DFT results

PBE predicts that Fe7 Ni1 (Im-3m) (ε_[110] = +3%, uniaxial) has a magnetization M of 2.3 μB/atom. PBEsol predicts that As2 In3 P1 (Pmm2) (remark: without LO-TO splitting) has a top zone-centre optical mode of 315 cm⁻¹. GFN1-xTB (tight binding) predicts that As4 Ga5 P1 (I-4) (+1.5% (001) biaxial strain, out-of-plane dimension fixed) has a strain energy per atom of 4.210 meV per atom and an average of the two in-plane principal stresses (tension taken as positive) of 1.836 GPa. PBE gives Al1 Ga1 In1 N3 (P3m1) (biaxially strained by +2.25% in the (0001) plane) an orientationally averaged effective hole mass (harmonic average) of 0.523 m_0. HSE06 predicts that Ba1 Ga1 Li3 Te4 (P-43m) has a computed smallest direct gap of 2.139 eV. PET-OMat-S (machine-learned potential) predicts that shandite Co3Sn2S2 (biaxially strained by -1% in the (11-20) plane) has a volume of 16 Å³/atom. Measurements on unstrained Co3Sn2S2 (R-3m) find a volume of 15.54 Å³/atom (diffraction). PBEsol predicts that Al1 In5 P2 Sb4 (P3m1) has a volume of 31 Å³/atom. optB88-vdW predicts that NiCu2Al (P2/m) has a computed band gap of 0.0 eV. PBEsol gives Cu1 H1 O6 V2 (R3) a computed smallest direct gap of 0.469 eV. WC predicts that Ba1 Ca1 O6 Ti2 (Cm) (remark: doubtful: it includes the strain energy of another functional's geometry) has a formation enthalpy of -3.2 eV atom⁻¹. r2SCAN+rVV10 predicts that bismuth telluride chloride (P63mc) (biaxially strained by +2% in the (0001) plane) has a volume of 34 Å³/atom. revTPSS gives Au3 Bi2 Ga3 (Pmm2) (remark: doubtful: it includes the strain energy of another functional's geometry) a formation enthalpy of 0.1 eV atom⁻¹.